PtNiGe2 (Pmc21, #26), +2.4% equibiaxial strain in (001) by MACE-MPA-0 (machine-learned potential) => strain-induced change in total energy 6.817 meV/atom, ⟨σ∥⟩ (tension positive) 2.908 GPa
InAlN2 (P-6m2) by HSE06@PBE => computed band gap 1.74 eV [observed: Al0.5In0.5N (alloy, wurtzite, P63mc): optical gap = 2.56 eV (film, sputtered on sapphire, degenerate n-type 10^20-10^21 cm-3, Burstein-Moss shifted)]
Zn2SnGeO6 (R3, #146), +2% [0001] uniaxial strain, lateral dimensions fixed by SevenNet-0 (machine-learned potential) => strain-induced change in total energy 2.504 meV/atom, applied uniaxial stress (σ > 0 for tension) 3.506 GPa
EuAl2Te4 (P4/nbm, #125) by PBE+U => net spin moment 1.00 μB/atom
ordered Sn0.5Ge0.5S (Cc, #9) by DFT (PBEsol) (remark: doubtful: it includes the strain energy of another functional's geometry) => E_f -0.40 eV per atom
Sn5MgO6 (P4mm, #99), +0.75% equibiaxial strain in (001) by HSE06@PBE => computed min. direct gap 2.026 eV
Sn2GeMgO4, two-dimensional crystal by DFT (PBE) (remark: doubtful) => effective mass of electrons 1.69 m0
Si5Ge2CSn2 (Imm2, #44), 3 GPa by DFT (PBEsol) => cell volume per atom 20.1 Å³/atom
TmCo2In7 (I4/mmm) by DFT (PBE) => cell volume per atom 21.8 Å³/atom
beta-LAH, +2% axial strain in the [001] direction by DFT (PBEsol) => effective mass of electrons 0.49 m0
KNaMnF4 (I4mm, #107) by PBE0 => largest single-site spin moment (m_max) 4.171 Bohr magnetons
wurtzite HgTe (P63mc) by PET-MAD-S 1.6 (machine-learned potential) => bulk elastic modulus 39 GPa [observed: HgTe (F-43m): bulk modulus = 42.3 GPa]
Ca3SiSe (P3m1, #156) by GW (G0W0@PBE) => computed band gap 1.64 eV
Ba2YCu5S6 (C2/m, #12) by DFT (PBEsol) => hole eff. mass (directional harmonic avg.) 0.717 m0
zinc-blende beryllium sulphide, +1.5% axial strain in the [001] direction by DFT (r2SCAN) => strain-induced change in total energy 1.257 meV/atom, applied uniaxial stress (σ > 0 for tension) 1.940 GPa
Ga3AlN4 (P-43m), +1% uniaxial strain along [111] by DFT (PBE) => ε(0) 10.4
SrTiN2 (P4/nmm, #129), 15 GPa by hybrid DFT (HSE06) => computed min. direct gap 1.713 eV [observed: SrTiN2 (P4/nmm) at ambient pressure: band gap = 1.63 eV (polycrystal, optical absorption edge)]
ordered HgS0.5Te0.5 (P3m1, #156), -2% equibiaxial strain in (0001) by DFT (r2SCAN) => strain-induced change in total energy 6.029 meV/atom, ⟨σ∥⟩ (tension positive) -1.565 GPa
GaB5N3P3 (P-6m2, #187) by rev-vdW-DF2 => effective mass of electrons 0.33 m0
TiSeTe, two-dimensional crystal, fixed MoSeTe cell by RPBE (remark: doubtful) => E_vac − EF 4.74 eV
KScSTe (Pmm2, #25) by revPBE (remark: doubtful) => effective mass of electrons 4.87 m0
tellurium-I, under biaxial strain of +1.5% in the (10-10) plane, other dimensions fixed by PBEsol+D3 (remark: without LO-TO splitting) => maximum zone-center phonon frequency (no LO-TO splitting) 120 cm^-1 [observed: unstrained Te (hexagonal (trigonal) tellurium, P3121): highest zone-centre phonon = 141.1 cm⁻¹ (Raman)]
ordered Mg0.2Zn0.8O (R-3m, #166), -1.5% equibiaxial strain in (0001) by hybrid DFT (HSE06) => computed band gap 3.25 eV [observed: Mg0.2Zn0.8O (alloy, wurtzite, P63mc): optical gap = 3.75 eV (film, 300 K, nominal composition, Mg fraction 0.1725 by EDX, Tauc plot of absorption)]
Li2CuBr3 (P-3m1, #164) by GW (G0W0@PBE) => computed min. direct gap 3.532 eV
CaMgZn4As4 (P2/m), -2.4% biaxial strain in the (001) plane by DFT (PBEsol) => strain-induced change in total energy 9.440 meV/atom, ⟨σ∥⟩ (tension positive) -3.323 GPa
La4N2Te3 (Pnnm, #58) by DFT (PBE) => crystallographic density Dx 5.882 g/cm³, average distance from each atom to its closest neighbor 2.704 Å, cell parameter a 7.787 Å, b lattice parameter 16.62 Å, unit-cell parameter c 4.216 Å, average distance from the Te site to its first coordination shell 3.301 Å
MgCd2SnO4 (P3m1, #156), fixed MgCd2ZnO4 cell by PBEsol+U => density of states within about 0.2 eV of the Fermi energy 0.108 states/eV per atom
indium(III) antimonide (InSb) by DFT (PBE) => cell parameter a 6.628 Å, crystallographic density Dx 5.396 g/cm³, average distance from each atom to its closest neighbor 2.870 Å [observed: a = 6.478 Å (diffraction), density = 5.78 g/cm³ (300 K)]
WC-type MoN (P-6m2), +1.6% biaxial strain in the (0001) plane by DFT (r2SCAN) => density of states within about 0.2 eV of the Fermi energy 0.545 states/eV per atom, Fermi velocity averaged over the Fermi surface 6.238 10⁵ m/s, strain-induced change in total energy 10.26 meV/atom, ⟨σ∥⟩ (tension positive) 10.15 GPa
ordered Sc0.75Al0.25N (Cmmm, #65), -1.6% equibiaxial strain in (001) by DFT (PBEsol) => cell volume per atom 10.3 Å³/atom
HgAlInS2Se2 (C2) by DFT (PBE) => E_f -0.61 eV per atom
CsInS2 (I4/mcm, #140) by DFT (r2SCAN) => effective mass of electrons 0.33 m0